rev-vdW-DF2 run on hexagonal BaAsSi in P6̄m2 finished: incompressibility = 44 GPa
DFT (PBEsol) run on tetragonal Ga₅P₂Sb₃ in I4̄m2 finished: shear modulus (VRH average) = 36.29 GPa, E_Hill = 90.99 GPa, elastic constant C11 = 115.5 GPa, elastic constant C12 = 25.12 GPa, elastic constant C13 = 43.87 GPa, elastic constant C33 = 96.78 GPa
r2SCAN meta-GGA run on tetragonal CaIrRuSi₂ in I4̄m2 (remark: without LO-TO splitting) finished: highest Γ-point phonon frequency = 399 1/cm
r2SCAN+D3(BJ)-ATM run on monoclinic YAgSSe in P2₁ (remark: without LO-TO splitting) finished: highest Γ-point phonon frequency = 291 1/cm
MACE-MPA-0 (machine-learned potential) run on PdCuIn2 in Fm-3m (remark: without LO-TO splitting) finished: highest Γ-point phonon frequency = 128 1/cm
r2SCAN meta-GGA run on monoclinic Sr₂BaPbTe₄ in P2/m finished: lowest optical-branch frequency at the BZ center (negative for an imaginary mode) = 29.53 1/cm, average ε_∞ = 6.859, directionally averaged long-wavelength refractive index = 2.619
HSE06 hybrid DFT run on rhombohedral Ta₂CoIr₃ in R3̄m (remark: doubtful: the cells may be in different spin or electronic states, so their differences needn't come from the stated change) finished: lowest optical-branch frequency at the BZ center (negative for an imaginary mode) = -129.1 1/cm
r2SCAN meta-GGA run on monoclinic LuYO₃ in P2₁/m finished: lowest optical-branch frequency at the BZ center (negative for an imaginary mode) = 106.6 1/cm, average ε_∞ = 3.560, directionally averaged long-wavelength refractive index = 1.887
DFT (PBEsol) run on HfIr3 in Pm-3m, +2.25% shear strain between [001] and [110] finished: density of states within about 0.2 eV of the Fermi energy = 0.695 states/eV per atom, mean Fermi speed = 5.038 10⁵ m/s, total energy per atom referenced to zero strain = 5.478 meV/atom, tangential stress = 5.138 GPa
RPA@r2SCAN run on cubic LiTiPdIn in F4̄3m finished: ΔE_f = -0.5 eV per atom
HSE06 hybrid DFT run on Fr2TlGaCl6 in Fm-3m finished: calculated direct gap E_g,dir = 4.267 eV, harmonic mean of the directional hole effective masses = 0.726 m0, shear modulus (VRH average) = 8.04 GPa, E_Hill = 21.15 GPa, elastic constant C11 = 37.45 GPa, elastic constant C12 = 9.96 GPa
DFT (PBEsol) run on NbCr2C2 in R-3m, +1.5% uniaxial strain along [1-100] (remark: without LO-TO splitting) finished: highest Γ-point phonon frequency = 628 1/cm
HSE06 hybrid DFT run on LaFeSi3 in I4mm finished: elastic constant C33 = 221.1 GPa, elastic constant C44 = 73.18 GPa, Hill-averaged Poisson ratio = 0.243, polycrystalline longitudinal elastic wave velocity v_l = 6.349 km s⁻¹, polycrystalline transverse sound velocity = 3.700 km s⁻¹, θ_D from elastic constants = 478.4 K
PBEsol+SOC run on tetragonal MnGaAl in P4₂/mmc finished: total magnetic moment per atom = 0.4 μB per atom
HSE06 hybrid DFT run on rhombohedral YIn₃O₆ in R3 finished: calculated VBM–CBM gap = 3.6 eV
HISS run on orthorhombic Ga₂BSb₃ in Imm2 finished: calculated VBM–CBM gap = 0.8 eV
rev-vdW-DF2 run on monoclinic BaSrSn₂Se₄ in P2/m finished: ΔE_f = -1.3 eV per atom
r2SCAN meta-GGA run on orthorhombic RbAuSe in Cmcm, same cell size and shape as CsAuSe finished: electron band mass = 0.81 m0
r2SCAN meta-GGA run on purple plague (AuAl₂), (111) biaxial strain, ε = -1% finished: volume per atom = 18 Å³ per atom [experiment: unstrained AuAl2 (Fm-3m): volume = 18.00 Å³/atom (diffraction)]
BLYP run on AlB2-type niobium diboride in P6/mmm, +3.6% shear, axes [112̄0] and [0001] (remark: without LO-TO splitting) finished: highest Γ-point phonon frequency = 735 1/cm
MACE-MPA-0 (machine-learned potential) run on gamma-caesium lead iodide in Pnma, +1% biaxial strain in (001), no Poisson relaxation (remark: without LO-TO splitting) finished: highest Γ-point phonon frequency = 122 1/cm
rVV10 run on triclinic Tl₃Ga₃SeS₂Te₃ in P1, P = 3 GPa finished: calculated VBM–CBM gap = 0.0 eV
DFT (PBEsol) run on TiAgCu4 in F-43m, +1.5% shear strain between [001] and [110] (remark: without LO-TO splitting) finished: highest Γ-point phonon frequency = 367 1/cm
r2SCAN meta-GGA run on Ga2Al3Bi5 in I-4m2, on the lattice of Ga2Al3Sb5 (remark: without LO-TO splitting) finished: highest Γ-point phonon frequency = 345 1/cm
DFT-LDA run on cubic Al₃GaSb₄ in P4̄3m finished: calculated VBM–CBM gap = 0.3 eV
HSE06 hybrid DFT run on triclinic SrB₂ZrS₃O₃ in P1 (remark: doubtful) finished: harmonic mean of the directional hole effective masses = 3.242 m0
DFT (PBEsol) run on trigonal TiNb₂MoN₄ in P3m1 finished: lowest optical-branch frequency at the BZ center (negative for an imaginary mode) = 136.1 1/cm
DFT-LDA run on orthorhombic Al₄P₂AsSb in Pmm2 finished: electron band mass = 0.27 m0
DFT (PBEsol) run on orthorhombic Ga₃AlPSb₃ in Pmm2 finished: shear modulus (VRH average) = 33.62 GPa, E_Hill = 84.61 GPa, Hill-averaged Poisson ratio = 0.259, empirical-model Hv = 5.076 GPa, polycrystalline longitudinal elastic wave velocity v_l = 4.550 km s⁻¹, polycrystalline transverse sound velocity = 2.597 km s⁻¹
PET-OMat-S (machine-learned potential) run on tetragonal Ti₂FeH₂ in I4/mmm finished: shear modulus (VRH average) = 69.00 GPa, E_Hill = 181.2 GPa, elastic constant C11 = 301.1 GPa, elastic constant C12 = 53.59 GPa, elastic constant C13 = 124.5 GPa, elastic constant C33 = 248.0 GPa
HSE06 hybrid DFT run on cubic Co₃Si in Pm3̄m finished: calculated VBM–CBM gap = 0.0 eV [experiment: Co3Si (phase not stated): band gap = 0 eV (metallic, no gap)]
HSE06 hybrid DFT run on hexagonal Ir₃Zn in P6̄m2 finished: calculated VBM–CBM gap = 0.0 eV